DFT results

Formula; Symmetry; System; Method; Result; experiment
ordered CdTe0.2S0.8; I-4m2; -; r2SCAN+rVV10; "shear modulus 15 GPa; Young's modulus 41 GPa"; -
Co8H; P-3m1; -; PBEsol+DMFT at 600 K with a fixed double counting, paramagnetic; "paramagnet's gap by DMFT 0.0 eV; mass enhancement by DMFT 2.03; electronic heat capacity coefficient γ by DMFT, per formula unit 121.1 mJ/(mol K²); largest instantaneous local moment along one axis by DMFT 1.62 μB; paramagnet's largest lasting local moment along one axis by DMFT 0.77 μB"; -
Tb2FeGa6; Fm-3m; -; r²SCAN; volume 18.0 Å³/atom; -
Sr4CoNbO8; Cmmm; -; GW (G₀W₀@HSE06); calculated band gap 4.08 eV; -
pyrite-type palladium pernitride; Pa-3; -; r²SCAN; "density 7.02 g/cm³; energy above competing phases 429 meV/atom; cohesive energy 4.13 eV/atom; states at Fermi level 0.04 per eV per atom"; -
cubic K2LiAlF6; -; (110)-oriented surface; r²SCAN; surface energy 0.56 J/m2; -
CaSnTe2; R-3m; -; r2SCAN+rVV10; "density 5.31 g/cm³; energy above competing phases 52 meV/atom; cohesive energy 3.72 eV/atom"; -
Ta4AlC3; P63/mmc; -; GGA-PBEsol; volume 12.6 Å³/atom; volume 12.64 Å³/atom (293 K, diffraction)
RuNbO4; C2/m; spin-restricted; r²SCAN; volume 11.1 Å³/atom; -
Hf5CuSn3; P63/mcm; (0001)-oriented surface; GGA-PBEsol; work function 3.68 eV; -
Ti3ZnO; Pm-3m; -; r²SCAN; "shear modulus 55 GPa; Young's modulus 147 GPa"; -
Li2PtGa; F-43m; (111) surface; r²SCAN; surface energy 0.80 J/m2; -
ordered Cd0.8Zn0.2Se; Cmc21; -; HSE06+D3; calculated band gap 1.78 eV; -
Cd2Sn2As3P; C2; (101)-oriented surface; r2SCAN+rVV10; surface energy 0.74 J/m2; -
perovskite TlCrO3; -; (140)-oriented surface; r²SCAN; ionization energy 5.10 eV; -
potassium gallium hydride (KGaH4); Pnma; (001)-oriented surface; r²SCAN; surface energy 0.13 J/m2; -